Hg2ZnSSe2 (Imm2, No. 44) | Stillinger-Weber (force field) | volume 25.2 Å³/atom
AlB3As4 (R3m, No. 160) | DFT (PBEsol) | volume 15.6 Å³/atom
CsAuS (Cmcm, No. 63) | DFT (PBEsol) | volume 32.5 Å³/atom
Se2PtS6 (C2/m) | rVV10 | volume 21.6 Å³/atom
Zn4OTe3 (P-43m), -1.5% biaxial strain in the (001) plane | r2SCAN+SOC | volume 23.2 Å³/atom
RbMgSbI6 (P312) | r2SCAN+D3(BJ)-ATM | volume 44.6 Å³/atom
Mg2ZrIn (P4/mmm, No. 123) | hybrid DFT (HSE06) | volume 21.4 Å³/atom
CaLaRhPt (Amm2, No. 38) | BEEF-vdW | volume 24.2 Å³/atom
CaAgIn5 (P4/mmm, No. 123) | DFT-LDA | volume 23.3 Å³/atom
L12 Fe3Ge | TPSS | volume 11.7 Å³/atom [measured: Fe3Ge (P63/mmc): volume = 12.21 Å³/atom (diffraction)]
SnZn3Se4 (R3m, No. 160) | DFT (r2SCAN) | volume 25.7 Å³/atom
ordered PbSe0.5Te0.5 (Pmm2, No. 25) | HISS | volume 32.3 Å³/atom